Simulation summary

We ran DFT (r2SCAN) on Au3Ag3In2 in P3m1 and found that its cell parameter a is 2.984 Å and its unit cell dimension c is 20.18 Å.
We ran DFT (r2SCAN) on Ag substituting for Bi (Ag(Bi)) in Pt5GaBi in P4/mmm (site fraction 1/4) and found that its cell parameter a is 3.933 Å, its unit cell dimension c is 7.814 Å, its average bond length at the dopant site (8 nearest neighbors) is 2.786 Å and its relative change in mean atomic volume is -1.106 %.
When Co substituting for Zn (Co(Zn)) in sphalerite ZnTe (site fraction 1/27) is calculated with DFT (r2SCAN), the cell parameter a is 6.110 Å, the average bond length at the dopant site (4 nearest neighbors) is 2.604 Å and the relative change in mean atomic volume is -0.236 %.
When Ru substituting for Ir (Ru(Ir)) (12-fold site) in Ir3Ge in I4/mcm (doped with 4.17% ruthenium) is calculated with DFT (r2SCAN), the cell parameter a is 5.275 Å, the unit cell dimension c is 8.198 Å, the average bond length at the dopant site (12 nearest neighbors) is 2.745 Å and the relative change in mean atomic volume is -0.091 %.
We ran hybrid DFT (HSE06) on AlB2P2Sb in P3m1 and found that its cell parameter a is 6.219 Å, its unit cell dimension b is 3.590 Å, its unit cell dimension c is 8.952 Å, its mass per unit volume is 3.860 g/cc, its mean nearest-neighbor separation is 2.123 Å and its ⟨dNN⟩ for P is 2.060 Å.
When Se2F in P1 is calculated with r2SCAN+D3(BJ), the cell parameter a is 4.758 Å, the unit cell dimension b is 5.622 Å and the unit cell dimension c is 6.211 Å.
When Ge substituting for Al (site 2 of 2) in ScAl2B3N6 in Cm (1 in 6) is calculated with hybrid DFT (HSE06), the cell parameter a is 11.04 Å, the unit cell dimension b is 2.848 Å, the unit cell dimension c is 6.699 Å, the average bond length at the dopant site (4 nearest neighbors) is 1.844 Å and the relative change in mean atomic volume is 0.328 %.
We ran DFT (PBEsol) on UPtAl in P-62m and found that its cell parameter a is 6.870 Å, its unit cell dimension c is 4.143 Å, its mass per unit volume is 13.53 g/cc, its mean nearest-neighbor separation is 2.738 Å and its smallest interatomic separation is 2.637 Å. As measured, it has a = 7.017, c = 4.124 Å (295 K).
When S substituting for P (S(P)) (site 1 of 3) in Ca2Ir3RhP4 in C222 (site fraction 1/12) is calculated with DFT (r2SCAN), the cell parameter a is 5.858 Å, the unit cell dimension b is 5.852 Å, the unit cell dimension c is 9.444 Å, the average bond length at the dopant site (4 nearest neighbors) is 2.358 Å and the relative change in mean atomic volume is 0.305 %.
When MoIrCo2 in P4/mmm is calculated with DFT (PBEsol), the cell parameter a is 3.686 Å and the unit cell dimension c is 3.613 Å.
When InSiTe3 in P-31m is calculated with r2SCAN+D3(BJ), the cell parameter a is 7.074 Å and the unit cell dimension c is 7.216 Å.
When W substituting for Ti in LiNbO3-type MgTiO3 in R3c (1 in 8) is calculated with DFT (r2SCAN), the cell parameter a is 5.080 Å, the unit cell dimension c is 13.78 Å, the average bond length at the dopant site (3 nearest neighbors) is 1.969 Å and the relative change in mean atomic volume is 0.855 %.
When ScCrS3 in R-3 is calculated with hybrid DFT (HSE06), the cell parameter a is 6.248 Å and the unit cell dimension c is 16.89 Å.
We ran DFT (r2SCAN) on Pd3ZnO6 in Cmmm and found that its cell parameter a is 7.118 Å, its unit cell dimension b is 9.904 Å and its unit cell dimension c is 3.112 Å.
We ran DFT (PBEsol) on CeCuOTe in P4/nmm and found that its cell parameter a is 4.031 Å, its unit cell dimension c is 9.216 Å, its mass per unit volume is 7.701 g/cc, its mean nearest-neighbor separation is 2.481 Å and its average bond length from Te to its 4 closest atoms is 2.621 Å. Experimentally, it has a = 4.15 Å (single crystal, 153 K, single-crystal X-ray diffraction).
We ran DFT (r2SCAN) on Sb substituting for Si (Sb(Si)) in LaIrSiN in P4/nmm (site fraction 1/8) and found that its cell parameter a is 4.038 Å, its unit cell dimension c is 8.327 Å, its avg. dopant–NN distance is 2.004 Å and its relative change in mean atomic volume is 2.380 %.